DFT-r2SCAN run on TaNi6Cu5 (P2/m), (001) surface, 12.2 Å film finished: calculated E_gap = 0.0 eV
DFT-r2SCAN run on zircon-type ScVO4 (I41/amd), (110) surface, 7.2 Å film finished: calculated E_gap = 2.8 eV [observed: bulk ScVO4 (I41/amd): optical gap = 3.49 eV (77 K, lowest band of the luminescence excitation spectrum)]
HSE06+D3 run on rhombohedral S₂Sb₂Te (R3̄m, No. 166), freestanding sheet, 1-layer slab finished: calculated E_gap = 1.5 eV
DFT-r2SCAN run on Sc2V2AsP3O16 (Cm) finished: calculated E_gap = 1.0 eV
DFT-HSE06 run on Sc2VAsO8 (I-4m2) finished: calculated E_gap = 4.9 eV
DFT-r2SCAN run on orthorhombic AgCa₄CuP₄Pd₂ (Imm2, No. 44) finished: calculated E_gap = 0.0 eV
DFT-HSE06 run on tetragonal PdPt₄Zn₅ (P4/mmm, No. 123) finished: calculated E_gap = 0.0 eV
DFT-HSE06 run on orthorhombic BPt₂ (Pnnm, No. 58), (010) facet, 8.4 Å thin film finished: calculated E_gap = 0.0 eV